formula & space group & system & theory & remark & result & experiment \\
\hline
TiVSi2 (titanium vanadium silicide) & R-3m & with the lattice vectors of TiTaSi2 & GGA-PBEsol & - & average nearest-neighbor distance 2.512 Å; average distance from the V site to its 6 nearest neighbors 2.489 Å & - \\
C15 ZrMo2 & Fd-3m & - & r²SCAN & - & volume per atom 18 Å³/atom & volume 18.20 Å³/atom (diffraction) \\
As1 Mg3 P1 & Pmm2 & ε_biax = +1% in the (001) plane & GGA-PBEsol & doubtful & mean clamped-ion dielectric constant 8.146 & - \\
Co3NiFe4 & Im-3m & - & GGA-PBE & - & cell length a 5.691 Å; D_calc 8.268 g cm⁻³; average nearest-neighbor distance 2.464 Å & - \\
Pb2InN (lead indium nitride) & Cmcm & - & PET-MAD-S 1.6 (machine-learned potential) & without LO-TO splitting & maximum zone-center phonon frequency (no LO-TO splitting) 304 1/cm & - \\
FeCoNi intermetallic & P3m1 & - & MEAM (force field) & - & Hill shear modulus 76.33 GPa; VRH-averaged elastic modulus E 203.2 GPa; second-order elastic constant C11 315.6 GPa; second-order elastic constant C12 144.8 GPa; second-order elastic constant C13 135.2 GPa; second-order elastic constant C33 339.6 GPa & FeCoNi (Fm-3m): Young's modulus 162 GPa (polycrystal); FeCoNi (fcc, Fm-3m): shear modulus 62.1 GPa \\
vacancy-ordered double perovskite Rb2SnCl6 & Fm-3m & [110] axis strained uniaxially by +3% & AM05 & - & volume per atom 31 Å³/atom & unstrained Rb2SnCl6 (Fm-3m): volume 28.94 Å³/atom (diffraction) \\
wurtzite AlN & P63mc & - & GGA-PBE & - & D_calc 3.197 g cm⁻³; average nearest-neighbor distance 1.903 Å; cell length a 3.130 Å; c 5.018 Å; average distance from the N site to its 4 nearest neighbors 1.906 Å & density 3.26 g/cm³ (2H), a = 3.112 Å (wurtzite, 300 K) \\
ordered CuBr0.75Cl0.25 & Pm-3m & - & r²SCAN & - & CBM effective mass 0.34 m_e & - \\
O6 Si2 Ti1 & C222 & 33% unlike-species pairs, P2 ordering & MACE-MPA-0 (machine-learned potential) & - & volume per atom 16 Å³/atom & - \\
Li4NbO4 (lithium niobium oxide) & I4/m & under 8 GPa pressure & GGA-PBEsol & - & DOS within ~0.2 eV of EF 0.028 states/eV per atom & - \\
HfNbAlC (hafnium niobium aluminum carbide) & P-3m1 & [0001] axis strained uniaxially by +1.5% & GGA-PBEsol & - & DOS within ~0.2 eV of EF 0.326 states/eV per atom; elastic strain energy 2.402 meV/atom; uniaxial stress (tension positive) 3.536 GPa & - \\
LiCuB2Si2 & P-3m1 & - & GGA-PBEsol & - & calculated E_gap 0.0 eV & - \\
LiNbSO & Pmm2 & - & MACE-MPA-0 (machine-learned potential) & - & B0 82 GPa & - \\
PtIrSi2 (platinum iridium silicide) & Pmn21 & - & TPSS & - & calculated E_gap 0.0 eV & - \\
AuCuBi intermetallic & P4/nmm & - & PET-OMat-S (machine-learned potential) & doubtful: it relaxed to a cell whose proportions differ from the given one's by over 8% & Hill shear modulus 16.36 GPa; VRH-averaged elastic modulus E 45.94 GPa; second-order elastic constant C11 88.68 GPa; second-order elastic constant C12 67.28 GPa; second-order elastic constant C13 78.65 GPa; second-order elastic constant C33 104.2 GPa & - \\
AgCuCr2O4 (silver copper chromium oxide) & C2/m & - & r²SCAN & doubtful: it includes the strain energy of another functional's geometry & formation enthalpy -1.7 eV atom⁻¹ & - \\
CuSe (copper selenide) & P4/nmm & - & r²SCAN & doubtful: it includes the strain energy of another functional's geometry & formation enthalpy -0.1 eV atom⁻¹ & CuSe (α, P63/mmc): formation enthalpy -39.5 kJ/mol (298.15 K, direct synthesis calorimetry) \\
BaSrHf2O6 & P4/mmm & +2% biaxial strain in the (100) plane & GGA-PBEsol & - & c 8.414 Å; D_calc 7.775 g cm⁻³; average nearest-neighbor distance 2.242 Å; shortest bond length from Ba to its first coordination sphere 2.934 Å; longest Ba bond length in the first coordination shell 3.008 Å; strain perpendicular to the (100) plane -0.854 % & - \\
CsKCr4As4 & C2/m & at 2 GPa & GGA-PBE & - & DOS within ~0.2 eV of EF 0.325 states/eV per atom & - \\
InGaAsP & Cm & -3% biaxial strain in the (010) plane, other dimensions held & WC & - & hole conductivity effective mass (directional harmonic mean) 0.112 m_e; elastic strain energy 23.28 meV/atom; ⟨σ∥⟩ (tension positive) -5.406 GPa & - \\
HfSnS4 (hafnium tin sulfide) & P-3m1 & under 1 GPa pressure & GW (G0W0@LDA) & - & calculated E_gap 1.7 eV & - \\
Ta2MoCo9 & R3m & +1.6% biaxial strain in the (0001) plane & GGA-PBE & - & DOS within ~0.4 eV of EF 0.985 states/eV per atom & - \\
Ti2Nb3VN6 (titanium niobium vanadium nitride) & P3m1 & - & GGA-PBEsol & - & volume per atom 10 Å³/atom & - \\